With HSE06@PBE, we obtain for KSb (space group P21/c) a calculated bandgap of 1.06 eV. As measured, KSb (P21/c) has a band gap of 0.9 eV.
Calculations on InBiPCl (space group R3m) with PBE+D3 yield a calculated bandgap of 0.00 eV.
With LDA, we obtain for a 2D form of MoSeTe (space group Pnma) (3-layer) a calculated bandgap of 0.95 eV.
With LDA, we obtain for AuAg3 (space group C2/m) a calculated bandgap of 0.00 eV.
With GGA-PBEsol, we obtain for hcp Ru(11-20) surface (space group P63/mmc) (5.4 Å thick film) a calculated bandgap of 0.00 eV. In experiments on bulk Ru (hexagonal, P63/mmc), the band gap is 0 eV (a metal, no gap).
With GGA-PBE, we obtain for Co2IrNiSi4 (space group Pm) a calculated bandgap of 0.00 eV.
Calculations on TaNbP2(100) surface (space group Imm2) (9.9 Å thick film) with LDA yield a calculated bandgap of 0.00 eV.
With r²SCAN, we obtain for antifluorite Mg2Sn (space group Fm-3m) (remark: doubtful: the gap is so narrow that the bands may be crossed or inverted) a calculated bandgap of 0.12 eV. In the lab, it shows a band gap of 0.33 eV (0 K, indirect).
With HSE06@PBE, we obtain for a 2D form of BN (space group Fmm2) (2-layer) a calculated bandgap of 5.44 eV. Measurements on BN (hexagonal, P63/mmc) find a band gap of 5.9 eV (monolayer, 298 K, approximate value).
With HSE06@PBE, we obtain for W2Mo2Se6TeS (space group P3m1) a calculated bandgap of 0.84 eV.
With HSE, we obtain for Cd2TiSnO6 (space group R3) a calculated bandgap of 3.75 eV.
Calculations on the (11-20) surface of InAlPSb (space group R3m) (8.5 Å film) with HSE06@PBE yield a calculated bandgap of 1.71 eV.
With HSE, we obtain for cubic SrZrO3 (space group Pm-3m) a calculated bandgap of 4.84 eV.
With r2SCAN+rVV10, we obtain for MgZn3O4 (space group Cmc21) a calculated bandgap of 1.78 eV. Experiment gives Mg0.25Zn0.75O (alloy, wurtzite, P63mc) a band gap of 3.8 eV (film, 300 K, optical absorption).
With HSE06@PBE, we obtain for GaAl2NP2 (space group I-4m2) a calculated bandgap of 1.15 eV.
With r²SCAN, we obtain for Ni3Ti-type HfPd3(0001) surface (16.3 Å thick film) a calculated bandgap of 0.00 eV.